First-principles data

rhombohedral Ba2N [R-3m] by r2SCAN+rVV10 => volume 34.7 Å³ per atom; vs observed: volume = 35.03 Å³/atom (293 K, diffraction)
orthorhombic MgPbO3 [Pnma], at p = 5 GPa by r2SCAN meta-GGA => volume 11.8 Å³ per atom